Calculated properties

Task: estimate the EAM (force field) result for intermetallic Zr₈Co₃Cu [C222] (-0.5% (010) biaxial strain).
Answer: strain energy 0.573 meV/atom and mean in-plane stress σ∥ (positive = tensile) -1.021 GPa

Task: estimate the r²SCAN+D3(BJ) result for zinc thiogallate [P3̄m1].
Answer: volume per atom 20.2 A^3/atom

Task: estimate the rVV10 result for C₁₀H₈P₃O₆V [C2] (remark: without LO-TO splitting).
Answer: ω_max(Γ) 3119 cm-1

Q: What does MACE-MPA-0 (machine-learned potential) give for Nb5W [P4/mmm] (remark: without LO-TO splitting)?
A: The ω_max(Γ) is 224 cm-1.

Q: What does MACE-MPA-0 (machine-learned potential) give for the barium yttrium carbide Ba₅YC₆ [C2/m]?
A: The Voigt–Reuss–Hill shear modulus is 15.78 GPa, the polycrystalline Young's modulus (Hill) is 42.03 GPa, the ν (Hill average) is 0.332, the longitudinal sound speed in the polycrystalline material is 3.624 km/s, the transverse sound velocity vt of the polycrystalline aggregate is 1.819 km/s and the Debye temperature from elastic wave velocities is 208.9 K.

Task: estimate the DFT (PBEsol) result for intermetallic Nb₂Co₂Al [Immm].
Answer: E_form -0.27 eV per atom

Task: estimate the r2SCAN meta-GGA result for the strontium palladium sulfide SrPdS [I4₁md].
Answer: theoretical density 5.799 g cm⁻³, mean NN distance 2.691 Å, a-axis lattice constant 4.163 Å, c lattice constant 14.95 Å and average distance from the S site to its 3 nearest neighbors 2.448 Å

Q: What does SevenNet-l3i5 (machine-learned potential) give for Y₂NiPtGa₄Al₈ [I4/mmm]?
A: The volume per atom is 18.0 A^3/atom.

Q: What does MACE-MPA-0 (machine-learned potential) give for intermetallic Re₃Pd₅ [Cmmm]?
A: The Voigt–Reuss–Hill shear modulus is 106.2 GPa, the polycrystalline Young's modulus (Hill) is 276.4 GPa, the highest Gamma-point phonon wavenumber of the calculated cell is 203.8 cm-1, the ν (Hill average) is 0.301, the longitudinal sound speed in the polycrystalline material is 4.986 km/s and the transverse sound velocity vt of the polycrystalline aggregate is 2.659 km/s.

Q: What does r2SCAN meta-GGA give for MAX-phase Ta₂GaC (pressurized to 16 GPa)?
A: The calculated band-gap energy is 0.00 eV.

Q: What does HSE06 hybrid DFT give for intermetallic MnFe₄Al₃ [P4/mmm] (uniaxially strained by -1% along [001])?
A: The density of electronic states g(E) within roughly 0.2 eV on either side of the Fermi level is 0.277 states/eV per atom, the spin polarization near the Fermi level is -27.27 %, the maximum local spin moment is 4.070 μB, the strain energy is 24.64 meV/atom and the σ_uniaxial (tensile > 0) is 9.005 GPa.

Task: estimate the r2SCAN meta-GGA result for the rubidium silver hydride Rb₄AgH₅ [R3̄m].
Answer: electron effective mass m* 0.52 m_e

Task: estimate the MACE-MPA-0 (machine-learned potential) result for Pb2Sn2CdS5 [R3m].
Answer: Voigt–Reuss–Hill shear modulus 18.13 GPa, polycrystalline Young's modulus (Hill) 48.59 GPa, elastic stiffness coefficient c11 71.08 GPa, elastic stiffness coefficient c12 42.18 GPa, elastic stiffness coefficient c13 40.12 GPa and elastic stiffness coefficient c33 68.68 GPa

Task: estimate the DFT-LDA result for the titanium tantalum molybdenum carbide Ti₂TaMoC₃ [P1̄] (P1̄ configuration, 60% heteroatomic pairs).
Answer: density of electronic states g(E) within roughly 0.4 eV on either side of the Fermi level 0.426 states/eV per atom

Task: estimate the DFT (PBEsol) result for α-strontium metasilicate (-0.5% (010) biaxial strain).
Answer: volume per atom 14.7 A^3/atom
Experimentally, unstrained SrSiO3 (C2/c) has a volume of 14.87 Å³/atom (293 K, diffraction).

Q: What does sX-LDA give for AgIn₂PSe₂ [I4̄m2]?
A: The calculated min. direct gap is 0.626 eV.